According to GGA-PBEsol, tetragonal CoNiTe2O2 in P4mm, tetragonal (+2.4% (001) biaxial strain) has an average volume per atom of 18 Å^3/atom.

At the BEEF-vdW level, tetragonal Fe2CoGe (iron cobalt germanide) in P4/mmm, tetragonal shows an elastic stiffness c12 of 204.6 GPa, an elastic stiffness c13 of 129.5 GPa, an elastic stiffness c33 of 264.8 GPa, an elastic stiffness c44 of 70.07 GPa, a max. atomic spin moment m_s of 2.357 μB and a Poisson's ratio from the Hill-averaged bulk and shear moduli of 0.407.

At the PET-OMAD-S (machine-learned potential) level, triclinic CaZn2Al2Se6 (calcium zinc aluminum selenide) in P1, triclinic shows an average volume per atom of 26 Å^3/atom.

According to GGA-PBEsol, CsAuZnTe2 in Cmme has an orientationally averaged effective hole mass (harmonic average) of 0.489 m0, a Hill-averaged shear modulus G_H of 4.93 GPa, a Young's modulus (Voigt–Reuss–Hill average) of 13.60 GPa, a Poisson's ratio from the Hill-averaged bulk and shear moduli of 0.381 and a polycrystalline P-wave velocity of 1.988 km s⁻¹.

At the HISS level, tetragonal Au-Ni compound Au5Ni in P4/mmm, tetragonal shows an elastic stiffness c33 of 178.5 GPa, an elastic stiffness c44 of 49.95 GPa, a Poisson's ratio from the Hill-averaged bulk and shear moduli of 0.393, a polycrystalline P-wave velocity of 3.382 km s⁻¹, a transverse elastic wave velocity in the polycrystal of 1.419 km s⁻¹ and a Debye temperature from elastic constants of 188.6 K.

At the r2SCANh level, tetragonal Be2ZnHgS4 (beryllium zinc mercury sulfide) in P-42m, tetragonal shows a calculated minimum direct band gap of 2.936 eV.

According to HSE06, hexagonal Ti2AlO (titanium aluminum oxide) in P63/mmc, hexagonal (remark: doubtful: it includes the strain energy of another functional's geometry) has an enthalpy of formation of -1.5 eV atom⁻¹.

At the WC level, Ga5As3Sb2 in Imm2 shows an enthalpy of formation of -0.2 eV atom⁻¹.

According to GGA-PBEsol, monoclinic HfMoSn2S8 (hafnium molybdenum tin sulfide) in C2/m, monoclinic (+1.5% (010) biaxial strain) has a density of electronic states g(E) within roughly 0.4 eV on either side of the Fermi level of 0.452 states/eV per atom, a strain energy of 2.465 meV atom⁻¹ and an average in-plane normal stress (+ tensile, − compressive) of 1.187 GPa.

According to HSE06, tetragonal vanadium digermanide in I4/mmm, tetragonal has an average volume per atom of 14 Å^3/atom.

According to r²SCAN, tetragonal Ag2ZnCl4 (silver zinc chloride) in I-42m, tetragonal (remark: without LO-TO splitting) has a maximum zone-center phonon frequency (no LO-TO splitting) of 286 cm⁻¹.

According to vdW-DF3-opt2, tetragonal Cu-Al compound Cu3Al in P4/mmm, tetragonal has an average volume per atom of 12 Å^3/atom.

At the AM05 level, tetragonal Cu-Au-Sn compound CuAuSn in I4/mmm, tetragonal shows an average volume per atom of 18 Å^3/atom.

At the GGA-PBEsol level, PbB2HfSe6 in R-3 shows an effective mass of electrons of 0.33 m0.

According to HSE06, tetragonal Nb-Zn-In compound Nb3Zn2In in P4/mmm, tetragonal has a density of electronic states g(E) within roughly 0.2 eV on either side of the Fermi level of 0.360 states/eV per atom, a Hill-averaged shear modulus G_H of 66.56 GPa, a Young's modulus (Voigt–Reuss–Hill average) of 173.8 GPa, an elastic stiffness c11 of 294.6 GPa, an elastic stiffness c12 of 69.68 GPa and an elastic stiffness c13 of 102.2 GPa.

According to GGA-PBEsol, orthorhombic Ta-Nb-Co-Ru compound Ta4Nb4CoRu in Cmmm, orthorhombic (remark: doubtful: it relaxed to a cell whose proportions differ from the given one's by over 8%) has a net spin moment of 0.0 μ_B/atom.

At the GGA-PBEsol level, antiferrodistortive strontium titanium trioxide ([110]–[001] shear strain: +1.2%) shows a strain energy of 0.466 meV atom⁻¹ and a τ_shear of 1.132 GPa.

According to HSE06, SnPb3SeTe3 in R3m has a calculated minimum direct band gap of 0.817 eV.

At the optB88-vdW level, MgSc3Pd2 in P4/mmm shows an enthalpy of formation of -0.6 eV atom⁻¹.

According to r²SCAN, RbCsMgBrCl3 in I4mm has a density of 3.229 g/cm3, a nearest-neighbor distance averaged over all atoms of 2.819 angstrom, an a of 5.062 angstrom, a c of 17.22 angstrom, a nearest-neighbor distance averaged over Cl atoms of 2.516 angstrom and a nearest-neighbor distance averaged over Br atoms of 2.717 angstrom.

According to HSE06, orthorhombic manganese monophosphide in Cmcm, orthorhombic (remark: without LO-TO splitting) has a maximum zone-center phonon frequency (no LO-TO splitting) of 531 cm⁻¹.

According to r²SCAN, rhombohedral Sc2In2S (scandium indium sulfide) in R-3m, rhombohedral (-1.5% strain along the [11-20] axis, no transverse cell relaxation) has a frequency of the lowest Γ-point optical mode (negative values denote imaginary frequencies) of 51.22 cm⁻¹.

At the HSE06 level, zincblende magnesium telluride (+1.6% (001) biaxial strain) shows a calculated minimum direct band gap of 3.139 eV. When unstrained MgTe (F-43m) is measured, the band gap is 3.5 eV (quoted in the Experimental column of Table 1).

According to LDA, tetragonal Cd4SSeTe2 in P-42m, tetragonal has an orientationally averaged effective hole mass (harmonic average) of 0.113 m0, a Hill-averaged shear modulus G_H of 15.67 GPa, a Young's modulus (Voigt–Reuss–Hill average) of 42.71 GPa, an elastic stiffness c11 of 65.36 GPa and an elastic stiffness c12 of 45.88 GPa.

At the r²SCAN level, α-VIr in Cmmm (-1.5% uniaxial strain along [100], other dimensions held) shows a density of electronic states g(E) within roughly 0.2 eV on either side of the Fermi level of 0.469 states/eV per atom, a mean Fermi speed of 3.232 10⁵ m/s, a strain energy of 4.716 meV atom⁻¹ and a σ (uniaxial, tension positive) of -7.726 GPa.

According to HSE06, tetragonal CuGa4AlTe8 (copper gallium aluminum telluride) in P-42m, tetragonal has a calculated minimum direct band gap of 1.072 eV.

At the GGA-PBEsol level, monoclinic Cd4Hg2S3TeSe2 in Cm, monoclinic shows a frequency of the lowest Γ-point optical mode (negative values denote imaginary frequencies) of 24.00 cm⁻¹.

According to LDA+U, rhombohedral Cu3VS3Te in R3m, rhombohedral (remark: doubtful) has an effective mass of electrons of 1.78 m0.

At the r²SCAN level, tetragonal BeAg2TiSe4 (beryllium silver titanium selenide) in I-4, tetragonal (remark: without LO-TO splitting) shows a maximum zone-center phonon frequency (no LO-TO splitting) of 438 cm⁻¹.

According to PET-MAD-S 1.6 (machine-learned potential), trigonal Na3HF2 in P-3m1, trigonal has an incompressibility of 38 GPa.

At the optB88-vdW level, rhombohedral GaTlF6 (gallium thallium fluoride) in R-3, rhombohedral shows a calculated minimum direct band gap of 2.822 eV.

At the PET-OMat-S+D3(BJ) (machine-learned potential) level, rhombohedral Ga4AlPAs4 in R3m, rhombohedral (-0.75% (0001) biaxial strain) shows a frequency of the lowest Γ-point optical mode (negative values denote imaginary frequencies) of 41.93 cm⁻¹.